Computed values

With r²SCAN+rVV10, we obtain for AlGa<sub>2</sub>ZnNiGd in Cmcm, orthorhombic a shear modulus G of 66 GPa and a modulus of elasticity of 162 GPa.
Calculations on PSOF<sub>7</sub> in P1, triclinic (no spin) with r²SCAN+D4 yield a ΔH<sub>f</sub> of -2.32 eV atom⁻¹.
With PBEsol+DMFT at 600 K, we obtain for Mn3O5 in P2/m (double counting: following, kelvin: 600) a relative spectral weight of the magnetic ions at the poorer edge of that gap of 46 %.
Calculations on CuRa<sub>2</sub>TeO<sub>6</sub> in I4/mmm, tetragonal with r²SCAN yield a ΔH<sub>f</sub> of -1.90 eV atom⁻¹.
With PBE, we obtain for NdPdSi in P63/mmc (remark: 4f moments left out) a magnetization M of 0.00 Bohr magnetons per atom.
With r²SCAN0, we obtain for LiBeF3 in C2/c a volume of 9.3 Å³/atom.
With DD-r²SCANH with spin-orbit coupling, we obtain for GaNaRb<sub>2</sub>As<sub>2</sub> in Pccm, orthorhombic a DD-r2SCANH minimum direct gap minus fundamental gap of 0.09 eV.
With PBE, we obtain for GaCuF<sub>6</sub> in R-3, rhombohedral a mass per unit volume of 4.25 g/cc, a signed distance to the hull of all other phases (positive above) of 20 meV/atom and an atomisation energy per atom of 3.57 eV atom⁻¹.
In experiments on CaFeO3 (Pnma), the ordered moment is 3.5 μB (for Fe, the larger of two Fe moments, in a spiral model, at 15 K, by neutron diffraction, on a powder). With r²SCAN, we obtain for CaFeO3 in Pnma (remark: the magnetic order is undecided) a maximum local moment m<sub>max</sub> of 3.45 μ_B, a J<sub>s</sub> of 0.00 T, a Fermi-level spin polarization magnitude of 0.0 % and an energy change from FM to the most stable non-FM ordering of -2.1 meV per magnetic atom.
Calculations on LaCu2O4 in I41/a with r²SCAN yield a mass per unit volume of 6.52 g/cc.
Calculations on ordered Cs<sub>0.75</sub>Li<sub>0.25</sub>Sn in P-1, triclinic with r²SCAN yield a mass per unit volume of 4.06 g/cc, a signed distance to the hull of all other phases (positive above) of 39 meV/atom and an atomisation energy per atom of 2.46 eV atom⁻¹.
Calculations on Al<sub>2</sub>Li<sub>2</sub>SeSCl<sub>4</sub> in P2/c, monoclinic with HSE06 yield a computed band gap of 5.37 eV.